According to DFT-r2SCAN, monoclinic aluminum orthoniobate (+4.5% (100) biaxial strain) has a calculated smallest direct gap of 3.931 eV.
According to rSCAN, vacancy-ordered double perovskite cesium chlorostannate in Fm-3m (-2% (001) biaxial strain) has a calculated smallest direct gap of 2.998 eV. As measured, unstrained Cs2SnCl6 (Fm-3m) has an optical gap of 4.89 eV (powder, diffuse reflectance).
At the DFT-HSE06 level, a sheet of Hf2TiS5Se shows a calculated smallest direct gap of 1.266 eV.
At the DFT-PBE level, Cd2SSe in R3m (under +3.6% shear between [11-20] and [0001]) shows a calculated smallest direct gap of 0.598 eV.